Calculated properties

## cubic Li2S
PBEsol results
volume: 15.1 Å³/atom
observed: volume 15.62 Å³/atom (diffraction)

## ullmannite-type PdSbS (P2_13, no. 198)
PBEsol results
density: 7.391 g/cm³
mean distance to the nearest neighbour: 2.511 Å
lattice constant a: 6.161 Å
mean distance from the Pd site to its 6 nearest neighbours: 2.571 Å
observed: a = 6.185 Å